Experimentally, unstrained Ti3C2Si (P63/mmc) has a volume of 12.06 Å³/atom (diffraction). GGA-PBE predicts that alpha-Ti3C2Si (+0.75% biaxial strain parallel to (11-20)) has a volume of 12 Å³ per atom.

GGA-PBEsol predicts that monoclinic GeC [No. 8] has a volume of 12 Å³ per atom.

In experiments on unstrained Bi4Pb7Se13 (C2/m), the volume is 28.80 Å³/atom (300 K, diffraction). LDA gives monoclinic Bi4Pb7Se13 [No. 12] (-1% axial strain in the [100] direction) a volume of 27 Å³ per atom.

GGA-PBEsol predicts that hexagonal Nb2TaN3 [No. 187] (-2% axial strain in the [11-20] direction) has a volume of 11 Å³ per atom.

PET-OMAD-S (machine-learned potential) predicts that orthorhombic AgNb [No. 51] has a volume of 17 Å³ per atom.

LDA predicts that MnFeCoNi [Cmmm] (at 1.5 GPa) has a volume of 10 Å³ per atom.

GGA-PBEsol gives rhombohedral Ti7C3N4 [No. 160] (-0.75% biaxial strain parallel to (11-20)) a volume of 9 Å³ per atom.

PBE+D3(BJ) predicts that monoclinic ordered Hf0.5Zr0.5S2 [No. 12] (+1% biaxial strain parallel to (100)) has a volume of 22 Å³ per atom.

rev-vdW-DF2 predicts that tetragonal AlCoAg2 [No. 123] has a volume of 15 Å³ per atom.

r2SCAN+D3(BJ) gives trigonal AlB2N2P [No. 156] a volume of 9 Å³ per atom.

GGA-PBE gives TaNbN [Cm] (-0.8% uniaxial strain along [100]) a volume of 13 Å³ per atom.

GGA-PBE gives trigonal LiAgClBr [No. 156] (+1% biaxial strain parallel to (10-10)) a volume of 27 Å³ per atom.

PET-OMAD-S (machine-learned potential) predicts that rhombohedral ordered GaAs0.6Sb0.4 [No. 160] (under 6 GPa) has a volume of 23 Å³ per atom.

MACE-MPA-0 (machine-learned potential) predicts that cubic TiSr2GeO6 [No. 225] has a volume of 12 Å³ per atom.

rev-vdW-DF2 predicts that hexagonal WPI [No. 187] has a volume of 20 Å³ per atom.

In the lab, unstrained Cu3AsS4 (Pmn21) shows a volume of 18.37 Å³/atom (diffraction). GGA-PBE gives Cu3AsS4 [Pmn21] (-0.5% biaxial strain in the (001) plane) a volume of 19 Å³ per atom.

SevenNet-l3i5 (machine-learned potential) predicts that cubic ordered Al0.75In0.25P [No. 215] (+0.5% biaxial strain parallel to (001)) has a volume of 22 Å³ per atom.

In the lab, ZnTe (F-43m) shows a volume of 28.22 Å³/atom (diffraction). GGA-PBEsol predicts that rock-salt ZnTe has a volume of 23 Å³ per atom.

In the lab, unstrained Al2O3 (R-3c) shows a volume of 8.47 Å³/atom (diffraction). MACE-MPA-0 (machine-learned potential) gives alpha-Al2O3 [R-3c] (-1.2% biaxial strain in the (0001) plane) a volume of 9 Å³ per atom.

GGA-PBE gives Al3PAs2 [I-4m2] a volume of 23 Å³ per atom.

Measurements on TiBaS3 (P63/mmc) at ambient pressure find a volume of 22.92 Å³/atom (diffraction). GGA-PBE gives hexagonal TiBaS3 [No. 194] (under 6 GPa) a volume of 21 Å³ per atom.

PET-MAD-S 1.6 (machine-learned potential) predicts that orthorhombic TiHfSrBaO6 [No. 25] (-1.5% biaxial strain parallel to (001)) has a volume of 13 Å³ per atom.

GGA-PBE predicts that rhombohedral ZnAu4 [No. 166] (+2.4% biaxial strain parallel to (0001)) has a volume of 18 Å³ per atom.

Experiment gives Li3Sb (P63/mmc) a volume of 19.88 Å³/atom (diffraction). SCAN gives hexagonal Li3Sb [P63/mmc] a volume of 20 Å³ per atom.